[r2SCAN meta-GGA] orthorhombic BPO4 [C222_1, no. 20]: volume = 10.2 Å³/atom; vs observed: BPO4 (P3121): volume 9.48 Å³/atom (diffraction)
[r2SCAN+U] triclinic Ba3Fe4MoO12 [P1, no. 1]: volume = 16.7 Å³/atom
[r2SCAN meta-GGA] V4RuC3 [R-3m]: volume = 10.1 Å³/atom
[r2SCAN meta-GGA] Tm5NiAl2 [I4/mcm]: volume = 23.7 Å³/atom